PBE run on rhombohedral BiFe2AlO6 (R3), -4.5% biaxial strain in the (0001) plane finished: average volume per atom = 10.9 Å3/atom
PET-OMAD-S+D3(BJ) (machine-learned potential) run on alpha-PbO2 (Pbcn), +2% biaxial strain in the (100) plane, other dimensions held finished: total energy per atom referenced to zero strain = 6.508 meV/atom, mean in-plane stress (negative in compression) = 3.831 GPa
PBEsol run on rhombohedral CuMn4O8 (R-3m) finished: largest local spin magnetic moment μ_spin = 2.773 μ_B
MACE-MPA-0 (machine-learned potential) run on FeRhNi2 (P3m1) finished: average volume per atom = 12.3 Å3/atom
LDA run on HfGe2SiO8 (Cmm2) finished: bulk elastic modulus = 257 GPa
r2SCAN run on PtCo3Ti2Si2 (Pm) finished: average nearest-neighbor distance at the 8-coordinate Ti site = 2.555 Å
optB88-vdW run on Bi2Al2As3Cl3, sheet (remark: doubtful) finished: EA = 4.59 eV
CHGNet 0.3.0 (machine-learned potential) run on GeSi3 (P3m1), +1.2% biaxial strain in the (0001) plane finished: average volume per atom = 21.5 Å3/atom
PBE run on Cu finished: DOS within ~0.2 eV of E_F = 0.294 states/eV per atom, Fermi-surface average of v_F = 11.05 10⁵ m/s
PBE run on hexagonal ordered Ti2In0.5Al0.5C (P-6m2) finished: heat of formation = -0.73 eV per atom
PBEsol run on rhombohedral ordered Ge2Sn0.5Si0.5N4 (R3m), +1% biaxial strain in the (0001) plane, other dimensions held finished: average nearest-neighbour interatomic distance = 1.915 Å, minimum first-shell coordination distance d_min of Si = 1.820 Å, maximum first-shell Si–neighbour separation r_max = 1.897 Å
PET-OMat-S (machine-learned potential) run on rhombohedral ordered Cs2Sn0.5Ge0.5Cl6 (R-3m) (remark: without LO-TO splitting) finished: highest optical phonon frequency at Γ = 302 1/cm
PBE run on Sn3N4 (P31c) finished: ρ_calc = 5.616 g/cm3, average nearest-neighbour interatomic distance = 2.050 Å, unit-cell parameter a = 9.199 Å, unit-cell parameter c = 6.651 Å, average nearest-neighbor distance at the 4-coordinate Sn site = 2.061 Å [measured: Sn3N4 (γ, spinel, Fd-3m): density 7.42 g/cm³]
PBE+D3(BJ) run on orthorhombic CdHgPCl (Pmm2), +2.4% biaxial strain in the (010) plane, other dimensions held (remark: doubtful) finished: reciprocal of the direction-averaged inverse hole effective mass = 0.498 m_0
PBE run on Cd2SSe (R3m), R3m order with 25% unlike pairs finished: average volume per atom = 27.9 Å3/atom
HSEsol run on Ga2TeSe (R3m), at 2 GPa finished: calculated bandgap = 0.68 eV [measured: GaTe0.5Se0.5 (alloy, monoclinic, C2/m): band gap 1.8 eV (nanostructure, photoluminescence)]